With HSE06 hybrid DFT, we obtain for BaAlSb₂O₈ (P3̄m1, No. 164) an average volume per atom of 17 Å³/atom.
With HSE06 hybrid DFT, we obtain for SrAuCuSi₂ (I4̄m2, No. 119) an average volume per atom of 19 Å³/atom.
With r2SCAN meta-GGA, we obtain for Mg2GeSiN4 (I-4) an average volume per atom of 11 Å³/atom.
Calculations on ZrCuIn (P6₃mc, No. 186) with r2SCAN meta-GGA yield an average volume per atom of 19 Å³/atom.
With PET-MAD-S 1.6 (machine-learned potential), we obtain for CaLa₂Cu (P4mm, No. 99) an average volume per atom of 30 Å³/atom.
Calculations on Ga4AlAs3Sb2 (R3m) with HSE06 hybrid DFT yield an average volume per atom of 25 Å³/atom.
With Stillinger-Weber (force field), we obtain for ordered ZnS₀.₂Se₀.₈ (R3m, No. 160) ((112̄0) in-plane biaxial strain of +1.2%) an average volume per atom of 22 Å³/atom.
Calculations on ordered In₀.₅Ga₀.₅Se (P1̄, No. 2) with r2SCAN0 yield an average volume per atom of 28 Å³/atom.
With PET-OMat-S (machine-learned potential), we obtain for HfNi2Si2 (I4/mmm) (-2% uniaxial strain along [001]) an average volume per atom of 14 Å³/atom.
With DFT (PBEsol), we obtain for Cu2ZnSiS4 (Pc) (+2.4% biaxial strain in the (100) plane) an average volume per atom of 18 Å³/atom. Experiment gives unstrained Cu2ZnSiS4 (Pmn21) a volume of 18.26 Å³/atom (296 K, diffraction).
With mBEEF, we obtain for Cu₂ZnGeS₂Te₂ (Fmm2, No. 42) (under 4 GPa pressure) an average volume per atom of 21 Å³/atom.
With r2SCAN meta-GGA, we obtain for BaMgCu (P4/nmm, No. 129) an average volume per atom of 30 Å³/atom.
With MACE-MPA-0 (machine-learned potential), we obtain for Sr2Ru4Si2AsP (Amm2) an average volume per atom of 19 Å³/atom.
Calculations on YTlSSe (P6̄m2, No. 187) (-3.6% [0001] uniaxial strain) with HSE06 hybrid DFT yield an average volume per atom of 27 Å³/atom.
With vdW-DF-cx, we obtain for CuTiP₂ (P4/nmm, No. 129) an average volume per atom of 13 Å³/atom.
With DFT (PBEsol), we obtain for SrHOI (P6₃mc, No. 186) (under 6 GPa pressure) an average volume per atom of 19 Å³/atom.
With r2SCAN+rVV10, we obtain for Ag₄Pd₄Ge (I4/mmm, No. 139) an average volume per atom of 16 Å³/atom.
With PBE0, we obtain for YSbO₃ (R3m, No. 160) an average volume per atom of 18 Å³/atom.
Calculations on ordered Cs₀.₅Rb₀.₅Li₂P (Pmm2, No. 25) with rVV10+SOC yield an average volume per atom of 24 Å³/atom.
Calculations on GaAl₆P₇ (I4̄m2, No. 119) with PET-OMat-S (machine-learned potential) yield an average volume per atom of 21 Å³/atom.
With r2SCAN meta-GGA, we obtain for V₃CrRu₄ (Im3̄m, No. 229) (remark: doubtful) an average volume per atom of 13 Å³/atom.
With SG4, we obtain for AuCd-type NbPt (-0.8% [001] uniaxial strain) an average volume per atom of 16 Å³/atom.
With AM05, we obtain for B2PAs (P-4m2) (at 12 GPa) an average volume per atom of 12 Å³/atom.
Calculations on elemental phosphorus (P2/m, No. 10) with r2SCAN+D3(BJ) yield an average volume per atom of 20 Å³/atom. Experiment gives P (Cmce) a volume of 19.03 Å³/atom (293 K, diffraction).